crystal & space group & system & method & remark & result & observed \\
\hline
B20 cobalt monosilicide & P213, #198 & Ge(Si) defect, sublattice concentration 1/16 & GGA-PBEsol & doubtful & energy of substitution 1.0 eV & - \\
trigonal TaSiC2 & P3m1, #156 & - & GGA-PBEsol & - & electronic density of states near the Fermi level (within about 0.4 eV) 0.404 states/eV per atom; Voigt–Reuss–Hill shear modulus 100.4 GPa; isotropic Young's modulus in the Voigt–Reuss–Hill (VRH) scheme 259.5 GPa; C11 377.4 GPa; C12 125.3 GPa; C13 118.7 GPa & - \\
rhombohedral lead tin titanium oxide Pb2SnTiO6 & R3m, #160 & - & HSE & - & calculated largest gap near EF 3.911 eV; calculated highest occupied to lowest unoccupied eigenvalue gap 3.911 eV & - \\
AgPS3 & C2/m & (110) surface, 5.7 Å film & GGA-PBE & - & E_surf 0.0 J/m^2 & - \\
monoclinic hafnium zirconium sulfide Hf2ZrS6 & C2/m, #12 & 2D slab, number of layers: 2 & PBE+D3(BJ) & - & electron affinity 5.3 eV & - \\
La-Au compound LaAu2 & - & (110)-oriented film, film thickness ~8 Å & GGA-PBE & - & electronic density of states near the Fermi level (within about 0.2 eV) 0.765 states/eV per atom & - \\
Mo3SeS5 & - & 2D slab & Stillinger-Weber (force field) & doubtful: the cell and its end members may not have kept one structure & mixing enthalpy ΔH_mix with respect to MoSe2 and MoS2 in the same 2D structure 5.736 meV/atom & - \\
ilmenite-type LiTaO3 & R-3 & neutral Li interstitial, 40-atom cell, from the pure elements & SevenNet-l3i5 (machine-learned potential) & - & ΔEf -1.0 eV & - \\
antifluorite dilithium selenide & - & Se(i) (q = 0) defect, 48-atom supercell, Se-rich conditions & GGA-PBE & - & ΔEf 1.7 eV & - \\
rhombohedral BiI3 & R-3 & - & LDA & - & cell volume per atom 40 Å3/atom & volume 42.23 Å³/atom (diffraction) \\
C54 titanium disilicide (100) surface & - & slab thickness = 3.6 Å & LDA & doubtful: it includes the strain energy of another functional's geometry & E_surf 2.3 J/m^2 & - \\
orthorhombic tin platinum selenide SnPtSe4 & Imma, #74 & Fe(Pt) defect, sublattice concentration 1/4 & revTPSS & doubtful: it includes the strain energy of another functional's geometry & energy of substitution 0.8 eV & - \\
monoclinic PdP2 (palladium diphosphide) & C2/c, #15 & - & GGA-PBE & - & calculated bandgap energy 0.2 eV & band gap 0.65 eV \\
rhombohedral lanthanum nickel silicide LaNi2Si & R-3m, #166 & - & PET-MAD-S 1.6 (machine-learned potential) & - & cell volume per atom 17 Å3/atom & volume 17.63 Å³/atom (293 K, diffraction) \\
cubic ordered AlAs0.75P0.25 & P-43m, #215 & - & GFN1-xTB (tight binding) & - & Voigt–Reuss–Hill shear modulus 30.45 GPa; isotropic Young's modulus in the Voigt–Reuss–Hill (VRH) scheme 79.56 GPa; highest Γ-point phonon frequency of the simulation cell 386.3 cm^-1; enthalpy of mixing ΔH_mix from the F-43m end members AlP and AlAs -20.06 meV/atom; Poisson's ratio (Hill) 0.306; HV (empirical estimate) 4.598 GPa & - \\
orthorhombic CaMnO3 (calcium manganese oxide) & Pnma, #62 & (100) facet, slab thickness = 8.0 Å & LDA & not the ground state & magnetization M 0.6 μB per atom & - \\
rhombohedral ordered Ga0.2Al0.8P (11-20) surface & R3m, #160 & slab thickness = 5.8 Å & GGA-PBEsol & - & electron affinity 5.2 eV & - \\
rock-salt lithium bromide (001) surface & - & slab thickness = 10.8 Å & revPBE+D3(BJ) & - & electron affinity 1.5 eV & - \\
L12 MnZn3 & Pm-3m, #221 & O(i) (q = 0) defect, supercell size: 32 atoms & GGA-PBE & not the ground state; doubtful & M_tot per cell 21.95 μB; maximum atom-resolved spin moment 3.189 μB & - \\
monoclinic MgV2O6 (magnesium metavanadate) & C2/m, #12 & (110) facet, slab thickness = 9.8 Å & GGA-PBEsol & - & E_surf 0.6 J/m^2 & - \\
trigonal SrGaGeH & P3m1, #156 & Bi(Sr) defect, sublattice concentration 1/9 & GGA-PBEsol & - & cell parameter a 4.225 Å; unit-cell parameter c 4.876 Å; mean dopant–neighbour distance over the 3 closest atoms 2.539 Å; relative variation of the volume per atom 0.436 % & - \\
WSe2 & - & neutral W-on-Se antisite in a sheet, 36-atom cell & GGA-PBE & doubtful & workfunction 4.2 eV & - \\
rhombohedral NaSbSeTe (11-20) surface & R3m, #160 & slab thickness = 10.6 Å & GGA-PBEsol & - & E_vac − E_VBM 4.6 eV & - \\
cubic ordered Al0.75In0.25As & P-43m, #215 & - & vdW-DF-C09 & - & calculated bandgap energy 1.4 eV & - \\